Computed values

| Formula | Space group | Case | experimental value | Theory | Result |
|---|---|---|---|---|---|
| cubic LaRa₂PO₆ | Fm-3m, no. 225 | - | - | B1WC | calculated bandgap 5.88 eV |
| Hf2TiTe6 | P-3m1 | +2% biaxial strain in the (0001) plane, other dimensions held | - | vdW-DF2 | calculated bandgap 0.00 eV |
| orthorhombic Cd₂Cu₂KCsS₄ | Cmm2, no. 35 | - | - | DFT-PBEsol | effective mass of electrons 0.37 m_0 |
| W2CSi | Imm2 | - | - | DFT (LDA) | mean density of states in a window of roughly ±0.2 eV centred on EF 0.293 states/eV per atom; avg. Fermi velocity vF 4.541 10⁵ m/s |
| cubic NbAu₃Te₄ | P-43m, no. 215 | -3% biaxial strain in the (110) plane, other dimensions held | - | DFT-HSE06 | calculated bandgap 1.42 eV |
| rhombohedral MgSrTe₂ | R-3m, no. 166 | - | - | DFT-PBEsol | K0 42 GPa |
| trigonal Y₆O | P-31m, no. 162 | - | - | DFT-r2SCAN | formation energy -0.87 eV/atom |
| ScAsO4 | P2/c | - | - | DFT-r2SCAN | ρ_calc 4.939 g/cm³; mean NN distance 1.843 Å; cell parameter a 4.674 Å; b-axis length 5.387 Å; c 4.928 Å; ∠(a, c) of the conventional cell 94.83 ° |
| NaCu2PSe2S2 | Fmm2 | - | - | DFT-PBEsol | static relative permittivity 11.0 |
| MoWSe6 | P4/n | - | - | DFT-HSE06 | formation energy -0.17 eV/atom |
| Hf4ZrS5Se5 | P3m1 | - | - | r2SCAN+D3(BJ) | effective mass of electrons 0.69 m_0 |
| rhombohedral ZnMnNiY | R3m, no. 160 | - | - | DFT-PBEsol | mean density of states in a window of roughly ±0.2 eV centred on EF 0.680 states/eV per atom; avg. Fermi velocity vF 2.822 10⁵ m/s; spin polarisation of the electronic states near the Fermi level -20.59 %; GH 36.99 GPa; aggregate Young's modulus Y (VRH) 96.99 GPa; single-crystal elastic constant C11 176.3 GPa |
| orthorhombic W₃TiCN₃ | Amm2, no. 38 | - | - | DFT-PBEsol | formation energy -0.72 eV/atom |
| Pb4MgS4Se | R-3m | - | - | MACE-MPA-0 (machine-learned potential) | minimum optical phonon frequency ω_min at the Γ point (imaginary modes negative) 26.61 cm⁻¹ |
| trigonal CdPbSSe | P3m1, no. 156 | - | - | DFT-r2SCAN | formation energy -0.70 eV/atom |
| Al₂MgO₄ spinel | Fd-3m, no. 227 | -1.6% biaxial strain in the (111) plane | unstrained Al2MgO4 (Fd-3m): volume 9.87 Å³/atom (diffraction) | DFT-PBEsol | volume per atom 9.3 Å3/atom |